Simulation summary

According to HSE, Cd8Mg8S4AsTe11 (C2) has a theoretical largest spacing between adjacent energy levels near the Fermi level of 1.174 eV, a theoretical electronic gap between occupied and empty levels of 0.752 eV and a maximum local spin moment of 0.321 μ_B.
According to HSE06+D3(BJ), GaSI (Pmn21) has a theoretical largest spacing between adjacent energy levels near the Fermi level of 2.022 eV and a theoretical electronic gap between occupied and empty levels of 2.022 eV.
At the HSE level, the neutral Se vacancy in a sheet of Ga2TeSe (32-atom supercell) shows a theoretical largest spacing between adjacent energy levels near the Fermi level of 1.215 eV and a theoretical electronic gap between occupied and empty levels of 1.215 eV.
At the HSE level, Cd substituting for Si (site 2 of 2) in SiO2 (Ibam) (16.7% Cd) shows a theoretical largest spacing between adjacent energy levels near the Fermi level of 3.282 eV, a net spin magnetization integrated over the cell of 2 μ_B and a maximum local spin moment of 0.603 μ_B. As measured, undoped SiO2 (phase not stated) has a band gap of 8.8 eV (approximate value).
According to GGA-PBEsol, a P substitutional on Te in alpha-tellurium dioxide (P41212) (substitution level 1/8) has a theoretical largest spacing between adjacent energy levels near the Fermi level of 1.649 eV. Experimentally, undoped TeO2 (P41212) has a band gap of 3.58 eV (powder, 295 K, diffuse reflectance).
At the HSE level, the neutral Se vacancy (3-fold site) in In2Se5 (I4/m) (28-atom supercell) shows a theoretical largest spacing between adjacent energy levels near the Fermi level of 1.806 eV and a theoretical electronic gap between occupied and empty levels of 1.806 eV.
At the HSE level, clinopyroxene cobalt metagermanate shows a theoretical largest spacing between adjacent energy levels near the Fermi level of 2.752 eV, a theoretical electronic gap between occupied and empty levels of 2.752 eV and a maximum local spin moment of 2.702 μ_B. As measured, it has an ordered moment of 4.39 μB (single crystal, for Co, 3 K, single-crystal neutron diffraction).
At the N12-SX level, the neutral Ga vacancy in GaNaAs (C2/m) (36-atom supercell) shows a theoretical largest spacing between adjacent energy levels near the Fermi level of 0.557 eV.
According to vdW-DF2, the neutral Cd vacancy in WSn3Cd3O12 (R3) (38-atom supercell) (remark: doubtful) has a theoretical largest spacing between adjacent energy levels near the Fermi level of 0.839 eV.
At the HISS level, neutral antisite Na on the Li sublattice in LiNaH2S2 (C2) (24-atom supercell) shows a theoretical largest spacing between adjacent energy levels near the Fermi level of 4.995 eV and a theoretical electronic gap between occupied and empty levels of 4.995 eV.
At the HSEsol level, an As substitutional on Sb (site 1 of 3) in BiSb3S6 (P21/m) (doped with 16.7% arsenic) shows a theoretical largest spacing between adjacent energy levels near the Fermi level of 1.208 eV and a theoretical electronic gap between occupied and empty levels of 1.208 eV.
According to mBJ, an Al substitutional on Mg in MgBaSiS4 (P21/m) (substitution level 1/4) has a theoretical largest spacing between adjacent energy levels near the Fermi level of 1.703 eV and a theoretical electronic gap between occupied and empty levels of 1.072 eV.